Hf2Pt2GaSb (space group I-42d) was studied in r²SCAN, where its electron effective mass m* equals 0.80 m₀.

Hf2AlSi2 (space group Immm) (+0.8% biaxial strain in the (010) plane) was studied in PBEsol (remark: without LO-TO splitting), where its highest-frequency Γ mode without LO–TO splitting equals 453 1/cm.

Within LDA, ScZnGaSi (space group Pmmm) (lattice fixed to that of ScZnGaAl) is found to have a mean density of states in a window of roughly ±0.2 eV centred on EF of 0.414 states/eV per atom.

NaBiSn2O6 (space group Imm2) was studied in HSE06, where its calculated Eg (direct) equals 4.366 eV.

BaCu2Se2 (space group P-3m1) was studied in GAM, where its formation energy equals -0.6 eV/atom.

Within LDA, RhAl3S6 (space group R-3) (+1.6% uniaxial strain along [0001]) is found to have a V/N of 17 A^3/atom.

Within LDA, TiZr3SSe7 (space group P3m1) (-0.5% (0001) biaxial strain) is found to have a V/N of 22 A^3/atom.

TaWSe3S (space group Pm) was studied in HSE06+D3(BJ), where its incompressibility equals 69 GPa.

Within r²SCAN, Y6In2GaP3 (space group C2/m) (+1% biaxial strain in the (010) plane) is found to have a V/N of 26 A^3/atom.

Within Stillinger-Weber (force field), Cd3Hg2S2Te3 (space group Imm2) is found to have an incompressibility of 49 GPa.

Within HISS, MgYSn2 (space group P4/mmm) is found to have an elastic constant C13 of 43.69 GPa, an elastic constant C33 of 121.5 GPa, an elastic constant C44 of 24.19 GPa, a polycrystalline Poisson's ratio ν (Hill average) of 0.324, a speed of sound (longitudinal, polycrystalline) of 3.965 km s⁻¹ and a transverse wave speed cT in a polycrystalline solid of 2.021 km s⁻¹.

Within HSE06, Rh2ZnAl (space group Fm-3m) (ε = +2% along [001], all other strain components zero) is found to have a calculated band gap of 0.0 eV.

K2CaCdSb2 (space group P-4m2) (+1.2% uniaxial strain along [100]) was studied in AM05, where its V/N equals 35 A^3/atom.

Within r²SCAN, BaAg2TiF8 (space group P2/m) (+1.5% (100) biaxial strain, out-of-plane dimension fixed) is found to have a ⟨dNN⟩ of 2.111 Å.

Rb2CdF2I2 (space group I4/mmm) was studied in r²SCAN, where its electron effective mass m* equals 0.43 m₀.

Within r²SCAN, ordered Mg0.5Zn0.5Pt (space group P4/mmm) is found to have a phonon-limited basal-plane resistivity at 300 K of 4.725 μΩ·cm, a phonon-limited resistivity along the c axis at 300 K of 3.024 μΩ·cm, a total EPC strength λ of 0.154 and a conduction-electron mean free path at 300 K of 33.07 nm.

Within rVV10, ScClBr2 (space group C2/m) is found to have a V/N of 29 A^3/atom.

Within PBEsol, BaSrMg4Au2Ag2 (space group Amm2) is found to have an incompressibility of 48 GPa.

LaNi2Si (space group R-3m) was studied in r²SCAN, where its ρλ along the c-axis equals 26.48 10⁻¹⁶ Ω m².

MnPt8 (space group I4/mmm) (shear strain of +6.75% between the [100] and [001] directions) was studied in LDA, where its net spin moment equals 0.5 μ_B/atom.

When WS2 (P63/mmc) at ambient pressure is measured, the volume is 17.68 Å³/atom (diffraction). tungstenite (WS2) (space group P63/mmc) (at 2 gigapascals) was studied in r2SCAN+D3(BJ), where its V/N equals 17 A^3/atom.

Experiment gives unstrained FeGe (B20, P213) a saturation moment per atom of 0.5 μB (bulk, field-saturated helimagnet). hexagonal FeGe (space group P6/mmm) (+1.5% biaxial strain in the (10-10) plane) was studied in LAK, where its net spin moment equals 1.2 μ_B/atom.

KRb3Pt2H4 (space group P-4m2) (-0.8% uniaxial strain parallel to [100]) was studied in AM05, where its energy relative to the unstrained structure equals 0.155 meV/atom and its σ_uniaxial (tensile > 0) equals -0.205 GPa.

Sc3Ru2Al (space group P4/mmm) was studied in PBEsol, where its calculated band gap equals 0.0 eV.